As3Ga5N2 (Imm2) / HSE06 (remark: doubtful: it includes the strain energy of another functional's geometry) / formation enthalpy -0.3 eV per atom
Ag2Co3Cu3 (P3m1) / r2SCAN / magnetic moment 0.7 Bohr magnetons per atom
As2Ba2CuNi (P-6m2) / PET-OMat-S (machine-learned potential) / lowest Γ-point phonon frequency excluding acoustic modes (imaginary reported as negative) 63.44 cm⁻¹
Au2LaNbTa (I-4m2) / SCAN (remark: doubtful: it includes the strain energy of another functional's geometry) / formation enthalpy -0.3 eV per atom
HfTi2S3Se3 (P3m1) / r²SCAN+D3(BJ) / density 5.184 g/cm^3 / average nearest-neighbor distance 2.502 Å / a-axis lattice constant 3.556 Å / unit-cell edge length c 17.77 Å / average Ti-site bond length (6 nearest neighbors) 2.501 Å
Ruddlesden-Popper F7K3Zn2, (100) biaxial strain, ε = +2.4% / HSE06+BSE / lowest direct exciton binding energy 1.419 eV / spectral position of the lowest-energy bright exciton 6.457 eV / n at 589 nm including e–h interaction 1.508
AsB4P2Sb (R3m), under an applied pressure of 3 GPa / OFR2 / calculated minimum direct energy gap 1.605 eV
BaBiO6V (P312) / r2SCAN (remark: without LO-TO splitting) / highest-frequency Γ mode without LO–TO splitting 671 cm⁻¹
AlInPSb (P-4m2) / r2SCAN / calculated minimum direct energy gap 0.533 eV
CRu2YZn2 (P4/mmm) / HSE06 / density of states N(E) averaged over approximately EF ± 0.2 eV 0.320 states/eV per atom / Voigt–Reuss–Hill shear modulus 91.41 GPa / polycrystalline Young's modulus (Hill) 232.5 GPa / elastic constant C11 384.4 GPa / elastic constant C12 96.28 GPa / elastic constant C13 91.72 GPa
AgScSn (F-43m) / HSE06 / atomic volume 23 Å³/atom [experiment: AgScSn (P-62m): volume 20.94 Å³/atom (293 K, diffraction)]
Ge3Si2Sn (P3m1) / r2SCAN / calculated band gap 0.0 eV